{"formula": "TaCr2S6", "sg": "C2/m", "xc": "r2SCAN+rVV10", "ρ_calc [g/cc]": 4.745, "average nearest-neighbor distance ⟨d_NN⟩ [angstrom]": 2.384, "lattice parameter along the a axis [angstrom]": 12.64, "unit cell dimension b [angstrom]": 3.418, "unit-cell parameter c [angstrom]": 8.029, "lattice parameter β (conventional cell) [degrees]": 105.7}
{"formula": "Ag₂Sc₃Mg", "sg": "P4/mmm", "case": "in the MgSc₃Pd₂ lattice", "xc": "WC", "computed band gap [eV]": 0.00}
{"formula": "SnIrMn₂", "sg": "F-43m", "xc": "r2SCAN", "remark": "not the ground state", "total magnetic moment per atom [μ_B/atom]": 2.14, "experimental value": "SnIrMn2 (inverse tetragonal Heusler, I-4m2): saturation moment per atom = 0.375 μB (1.8 K, SQUID magnetometry)"}
{"formula": "Sc₂LuN", "sg": "R-3m", "xc": "PBEsol", "remark": "without LO-TO splitting", "maximum zone-center phonon frequency (no LO-TO splitting) [cm^-1]": 455}
{"formula": "CaF₂ (calcium fluoride)", "sg": "Fm-3m", "xc": "LDA", "computed minimum direct band gap [eV]": 7.705, "experimental value": "smallest direct gap = 12.1 eV (far-UV reflectance)"}
{"formula": "In₃Ni₂", "sg": "P-3m1", "case": "-0.8% uniaxial deformation along [11-20]", "xc": "PBEsol", "remark": "without LO-TO splitting", "maximum zone-center phonon frequency (no LO-TO splitting) [cm^-1]": 210}
{"formula": "NbKRb₂O₄", "sg": "I-42m", "xc": "PBEsol", "V/N [Å³/atom]": 23.0}
{"formula": "Li2AlGaS3Se", "sg": "P1", "xc": "PBEsol", "low-frequency dielectric constant": 7.6}
{"formula": "InPt₂Zn", "sg": "Pmm2", "case": "+1% biaxial strain in (010), no Poisson relaxation", "xc": "LDA (VWN)", "density of states N(E) averaged over approximately E_F ± 0.2 eV [states/eV per atom]": 0.280, "Fermi-surface average of v_F [10⁵ m/s]": 10.21}
{"formula": "TiW3", "sg": "Immm", "case": "on the lattice of TiCr3", "xc": "r2SCAN+rVV10", "density of states N(E) averaged over approximately E_F ± 0.2 eV [states/eV per atom]": 0.465, "Fermi-surface average of v_F [10⁵ m/s]": 7.308}
{"formula": "ZnCuAg₂", "sg": "C2/m", "xc": "PET-OMat-S (machine-learned potential)", "V/N [Å³/atom]": 15.6}
{"formula": "Mo₂N (dimolybdenum nitride)", "sg": "R-3m", "case": "at a pressure of 4 GPa", "xc": "r2SCAN", "remark": "without LO-TO splitting", "maximum zone-center phonon frequency (no LO-TO splitting) [cm^-1]": 638}